With hybrid DFT (HSE06), we obtain for Sn8CSi in #82 an E_form of 0.3 eV/atom.

Calculations on carborundum in #187 (uniaxial strain ε = +0.5% along [11-20]) with r2SCAN+rVV10 (remark: without LO-TO splitting) yield a top zone-centre optical mode of 1019 cm⁻¹. Measurements on unstrained SiC (3-layer polytype, F-43m) find a highest zone-centre phonon of 795 cm⁻¹ (Raman).

Calculations on Ga2Si2S3O3 in #1 with DFT-PBEsol (remark: without LO-TO splitting) yield a top zone-centre optical mode of 920 cm⁻¹.

With HISS+SOC, we obtain for MgZn2Se3 in #115 a calculated band gap of 3.0 eV.

With vdW-DF-cx, we obtain for NaHf2N3 in #164 an E_form of -1.6 eV/atom.

Calculations on HfZrPb in #129 with BEEF-vdW yield an E_form of 0.0 eV/atom.

With evGW0@r2SCAN, we obtain for CdHg2S3 in #36 a calculated band gap of 0.7 eV.

Calculations on Rb2GeF4Br2 in #139 with PBEsol+D3(BJ) yield a calculated lowest direct bandgap of 3.915 eV.

With PET-OMat-S (machine-learned potential), we obtain for Ag2HgGeS2Se2 in #42 a wavenumber of the lowest-lying optical phonon at the Brillouin zone centre (negative if imaginary) of 20.15 cm⁻¹.

Calculations on TaTiW8 in #2 with rev-vdW-DF2 yield a mean density of states in a window of roughly ±0.2 eV centred on E_F of 0.466 states/eV per atom.

With DFT-PBEsol, we obtain for HfNi4Cu in #216 (using the TaNi4Cu cell parameters) a mean density of states in a window of roughly ±0.2 eV centred on E_F of 0.604 states/eV per atom, a directionally averaged bare plasma frequency of 3.874 eV and an orientationally averaged ρλ figure of merit of 11.53 10⁻¹⁶ Ω m².

Calculations on InAl2NP2 in #44 with DFT-PBEsol yield an E_form of -0.5 eV/atom.

With MN15-L, we obtain for AuCu2Zn in #47 an average Fermi velocity of 10.41 10⁵ m/s.

With SevenNet-0 (machine-learned potential), we obtain for CaB2Se4 in #66 an E_form of -0.7 eV/atom.

Calculations on Ti2VAl2 in #38 with PET-OMAD-S (machine-learned potential) yield a V/N of 15 Å3/atom.

Calculations on KYSSe in #160 with DFT-PBEsol yield a G_Hill of 27.67 GPa, a VRH Young's modulus of 68.47 GPa, an elastic stiffness constant C11 of 88.48 GPa, an elastic stiffness constant C12 of 23.87 GPa and an elastic stiffness constant C13 of 24.31 GPa.

Calculations on anti-Ruddlesden–Popper Ca4Bi2O ([100], [001] shear strain component = +3%) with EV93 yield a calculated band gap of 0.8 eV.

Calculations on SnCSi6 in #8 with PET-OMAD-S (machine-learned potential) yield a S-wave velocity of the polycrystalline material of 3.778 km/s and a θ_D^el of 473.3 K.

Calculations on HfNbSi2As2 in #99 with r2SCAN+SOC yield a mean density of states in a window of roughly ±0.2 eV centred on E_F of 0.251 states/eV per atom.

With DFT (LDA), we obtain for ZnHg3S4 in #160 an E_form of -0.4 eV/atom.

With DFT (r2SCAN), we obtain for C49 TiSi2 in Cmcm (-2% biaxial strain in the (100) plane) a unit cell dimension a of 3.570 Å, a b-axis length of 13.24 Å, a cell parameter along the c axis of 3.493 Å, a crystallographic density D_x of 4.184 g/cc, a mean NN distance of 2.474 Å and a smallest first-neighbour distance of titanium of 2.558 Å. As measured, TiSi2 (Cmcm) has a = 3.55, b = 13.49, c = 3.55 Å (film, X-ray diffraction, on the paper's own axes). As measured, unstrained TiSi2 (C49, Cmcm) has a density of 3.9 g/cm³.

With r2SCAN+rVV10, we obtain for AcZn2PN4 in #121 (+1.5% biaxial strain parallel to (100)) a V/N of 13 Å3/atom.

With TASK, we obtain for Zn3HgS2Se2 in #160 an electron effective mass m* of 0.19 mₑ.

With rSCAN, we obtain for ScHfSnN in #187 a mean density of states in a window of roughly ±0.2 eV centred on E_F of 0.338 states/eV per atom.